formula	space group	system	method	remark	result	experiment
cubic HfIrSn	F4̄3m	-	PET-OMat-S (machine-learned potential)	-	bulk modulus 137 GPa	-
hexagonal MgZn₅	P6̄2m	-	HSE06 hybrid DFT	-	calculated VBM–CBM gap 0.00 eV	MgZn5 (phase not stated): band gap 0 eV (metallic, no gap)
orthorhombic ScZr₃	Pmm2	-	LDA (VWN)	doubtful: the average over energy may be far from the value at the Fermi level itself, and can even change the other way	D(E) averaged from about 0.2 eV below to about 0.2 eV above EF 0.977 states/eV per atom; average vF 2.457 10⁵ m/s	-
rhombohedral CaCdSe₂	R3̄m	with the lattice vectors of CaMgSe₂	GLLB-SC	-	calculated smallest direct gap 3.460 eV	-
monoclinic LuCuSnS₃	P2₁/m	-	mTASK	-	reciprocal of the direction-averaged inverse hole effective mass 0.601 mₑ	-
SnI2	P3m1	on the lattice of PbI2	DD-r2SCANH	-	calculated smallest direct gap 2.845 eV	SnI2 (layered 2H-PbI2 type (1T) monolayer, P-3m1): band gap 2.9 eV (monolayer, film, scanning tunnelling spectroscopy)
CuAgZnSnS4	I-4	-	r2SCAN meta-GGA	-	E_f -0.54 eV per atom	-
tetragonal TiPt₆Pd	P4/mmm	-	r2SCAN meta-GGA	-	E_f -0.53 eV per atom	-